[HSE] MgPd5 (space group Cmmm), +2.4% equibiaxial strain in (001), other strain components zero: DOS within ~0.2 eV of EF = 0.629 states/eV per atom, energy relative to the unstrained structure = 15.58 meV per atom, ⟨σ∥⟩ (tension positive) = 6.386 GPa
[HSE] diamond (carbon), uniaxial strain ∥ [111]: +2.4%, transverse dimensions constant: calculated Eg = 5.3 eV [expt.: unstrained C (diamond, Fd-3m): band gap = 5.5 eV]
[HISS] HgHfCl6 (space group R-3), uniaxial [0001] strain of +3%: calculated direct gap Eg,dir = 3.936 eV
[HSE] MgIn2SnS4 (space group I-42m): calculated Eg = 0.7 eV
[GGA-PBEsol] HfTaMo2 (space group Fm-3m): bulk resistivity at room temperature = 11 micro-ohm cm
[r2SCANh] CuAgGeS2Te (space group Cm), -1.5% biaxial strain in the (010) plane: average volume per atom = 23 Å^3/atom
[r²SCAN] Na2Ga2Se3Te (space group C2): orientationally averaged effective hole mass (harmonic average) = 0.508 m₀
[r²SCAN] GaAl5P5As (space group Cm), (001) plane strained biaxially by -1%: softest optical mode frequency at q = 0 (negative if unstable) = 88.10 cm⁻¹, mean clamped-ion dielectric constant = 7.793, direction-averaged n(0) = 2.792
[r2SCAN+rVV10] VSe (space group P-6m2): average volume per atom = 15 Å^3/atom [expt.: VSe (P63/mmc): volume = 16.59 Å³/atom (diffraction)]
[HSE] In2AlP2As (space group P-3m1): softest optical mode frequency at q = 0 (negative if unstable) = 58.49 cm⁻¹
[GGA-PBEsol] SrMgPd2 (space group R-3m): bulk resistivity at room temperature = 11 micro-ohm cm
[GGA-PBEsol] LaPd5Al2 (space group I4/mmm) (remark: without LO-TO splitting): ω_max(Γ) = 331 cm⁻¹